[HSE06] NbTa5N6 (space group P-62m): V/N = 10.5 Å^3/atom
[r2SCAN] TiScP2 (space group R-3m), at p = 20 GPa: V/N = 14.9 Å^3/atom
[r2SCAN] Co2ZrLaSi2 (space group P-3m1), (0001) plane strained biaxially by -1%: V/N = 17.5 Å^3/atom
[HSE06] Sn5S3Se2 (space group R-3m): V/N = 25.5 Å^3/atom
[r2SCAN+rVV10] ZnCd2CaO4 (space group Imma): V/N = 12.2 Å^3/atom
[PBEsol] Ni3CoLa4Ca2 (space group Cm), (001) plane strained biaxially by -2%: V/N = 24.7 Å^3/atom
[LDA] Ir3Mg (space group Imm2), at p = 12 GPa: V/N = 13.5 Å^3/atom
[HSE06] LuY3O (space group Pm-3m): V/N = 24.1 Å^3/atom
[PET-MAD-S 1.6 (machine-learned potential)] ordered Mg0.5Zn0.5O (space group P-6m2), +1.6% [1-100] uniaxial strain: V/N = 11.2 Å^3/atom
[r2SCAN] Ag2Se (space group Cmcm): V/N = 22.9 Å^3/atom [experiment: Ag2Se (P212121): volume = 19.86 Å³/atom (290 K, diffraction)]
[MS0] chalcopyrite BeSiN2 (space group I-42d): V/N = 8.3 Å^3/atom [experiment: BeSiN2 (Pna21): volume = 8.36 Å³/atom (diffraction)]
[r2SCAN] VGaFe2 (space group Fm-3m): V/N = 11.4 Å^3/atom
[r2SCAN-L] RhIrBaC2 (space group I-4m2): V/N = 16.3 Å^3/atom
[SevenNet-0 (machine-learned potential)] ordered Cs0.25K0.75HO (space group P1): V/N = 15.8 Å^3/atom
[HSE06] As5AlN3P3 (space group P3m1): V/N = 21.4 Å^3/atom
[r2SCAN] Co4RhTa (space group F-43m): V/N = 12.3 Å^3/atom
[PBEsol] Rb2SeF6 (space group Fm-3m): V/N = 18.0 Å^3/atom
[PBEsol] NiFeMn2 (space group Pmm2), at p = 2 GPa: V/N = 10.1 Å^3/atom
[rVV10] ordered Zr0.5Ti0.5Se3 (space group Pm): V/N = 23.7 Å^3/atom
[TM] W4Ti (space group R-3m): V/N = 15.8 Å^3/atom
[r2SCAN] Zr2GaSi2 (space group C2/c): V/N = 17.0 Å^3/atom
[vdW-DF3-opt2] ZnAuLaSb2 (space group P3m1): V/N = 27.5 Å^3/atom
[r2SCAN] Ga2Rh3Mo (space group P4/mmm): V/N = 13.8 Å^3/atom
[PBEsol] ordered CdGeP1.5As0.5 (space group C2): V/N = 22.8 Å^3/atom